DFT results

At the PET-MAD-S 1.6 (machine-learned potential) level, Si5Ge4Sn (C2) shows an energy of formation of 0.04 eV per atom.
At the LDA level, the (001) Sn5SSe4 surface (I4/mmm) (slab thickness = 14.8 Å) shows an electron affinity of 4.09 eV.
According to optB88-vdW, the (11-20) La2RuSi surface (R3m) (slab thickness = 4.2 Å) has a density of states within about 0.2 eV of the Fermi level of 1.343 states/eV per atom.
At the r²SCAN level, a neutral vacancy on the thallium sublattice in Li2TlI3 (P-4m2) (48-atom supercell, elemental reference states) shows a defect formation energy of 2.28 eV.
At the LDA level, a neutral vacancy on the oxygen sublattice (2-fold site) in ZnV2O6 (Amm2) (36-atom supercell, elemental reference states) (remark: doubtful: it includes the strain energy of another functional's geometry) shows a defect formation energy of 4.82 eV.
According to PBEsol, copper replacing chromium in MgCrIn5 (P4/mmm) (substitution level 1/4) has a density of states within about 0.4 eV of the Fermi level of 0.450 states/eV per atom, a spin polarisation near the Fermi level of -2.16 %, a net spin moment of the cell of 3.402 μB and a largest spin moment on one atom of 3.245 μB.
At the GAM level, arsenic replacing silicon in reidite (ZrSiO4) (substitution level 1/4) shows a net spin moment of the cell of 1 μB and a largest spin moment on one atom of 0.262 μB.
According to PET-OMat-S (machine-learned potential), Sn5Pb3S2Se2Te4 (I4mm) (remark: doubtful: the cell and its end members may not have kept one structure) has an energy of mixing from Pb4SSeTe2 and Sn4SSeTe2 in the P4mm structure of -3.382 meV/atom.
According to rVV10, RhGaSe3 (P2_1/m) has a bulk modulus of 29 GPa.
According to HSE12s+SOC, the (100) Mg2Cd2ZnS5 surface (Imm2) (slab thickness = 6.0 Å) has an ionization potential of 6.64 eV.
According to r²SCAN, ZrTa6W (Pm-3) has a density of states within about 0.4 eV of the Fermi level of 0.975 states/eV per atom.
Measurements on undoped SnTe (Fm-3m) find a band gap of 0.3 eV (0 K). According to PBEsol, S substituting for Te in rock-salt SnTe (Fm-3m) (12.5% S) has a theoretical widest gap near the Fermi level of 0.237 eV.
At the SCAN+rVV10 level, B substituting for N in AgNCO (R-3) (1 in 12) (remark: doubtful: it includes the strain energy of another functional's geometry) shows a substitution energy of -0.34 eV.
According to PBEsol, BeZnTe2 (I-42d) has an energy of formation of -0.37 eV per atom.
Experiment gives GdVO4 (I41/amd) a = 7.21, c = 6.346 Å (298 K, powder XRD) and a density of 5.48 g/cm³ (zircon, single crystal). According to PBEsol, zircon-type GdVO4 has a lattice constant a of 7.187 Å, a lattice constant c of 6.293 Å, a density of 5.562 g/cm³, a mean distance to the nearest neighbour of 1.811 Å and a mean distance from Gd to its 8 nearest neighbours of 2.385 Å.
At the PBEsol level, a neutral vacancy on the yttrium sublattice (site 1 of 3) in Y5Hf3N8 (R-3m) (32-atom supercell, elemental reference states) shows a defect formation energy of 5.23 eV.